How well do first-principles methods describe La5C2Br9 (Pnma)?

Volume: expt.: 28.99 Å³/atom (293 K, diffraction) | calculated: r²SCAN+rVV10 28.86 Å³/atom